Calculated properties

## Ga2GeSe [I-42d], on the lattice of Ga2GeS
HSE results
theoretical band gap: 1.7 eV

## NiAg3 [Pmmm]
HSE results
theoretical band gap: 0.0 eV

## PdMg5 [P-62m]
HSE results
theoretical band gap: 0.0 eV

## GeSiN2O [Cc], on the lattice of TiSiN2O
SCAN0 results
theoretical band gap: 5.6 eV

## CaAuCu [Imm2]
HSE03 results
theoretical band gap: 0.0 eV

## Cs2KAsF6 [Fm-3m]
MN15-L results
theoretical band gap: 4.5 eV

## 6H-SiC [P63mc]
HSE results
theoretical band gap: 2.9 eV
measured: band gap = 2.9 eV (6H, 298 K)

## antifluorite Li2O, +6.75% shear strain between [001] and [110]
GGA-PBEsol results
theoretical band gap: 4.8 eV
measured: unstrained Li2O (Fm-3m): band gap = 8.0 eV

## HgMn3STe3 [Amm2]
HSE results
remark: not the ground state; doubtful
theoretical band gap: 0.3 eV

## ZnAl2Se4 [I-42m]
r²SCAN results
theoretical band gap: 2.7 eV
measured: ZnAl2Se4 (I-4): band gap = 3.52 eV (13 K, optical energy gap)

## LaZr3Al8 [P3m1]
AM05 results
theoretical band gap: 0.0 eV

## Ca2O2Cl3 [C2/m], -3% uniaxial strain along [100], other dimensions held
HSE results
theoretical band gap: 0.0 eV

## CaScSe2 [R-3m]
r2SCAN+SOC results
theoretical band gap: 0.0 eV

## Sr2AlNbO6 [Fm-3m], +1.6% uniaxial strain along [110], other dimensions held
DD-PBE0 results
theoretical band gap: 5.1 eV

## SrSe [P63/mmc]
RS-DDH results
theoretical band gap: 3.6 eV
measured: SrSe (NaCl structure, Fm-3m): band gap = 3.81 eV (2 K, indirect, X-Gamma)

## GeSi4C5 [I-4m2], on the lattice of SnSi4C5
BLYP results
theoretical band gap: 1.7 eV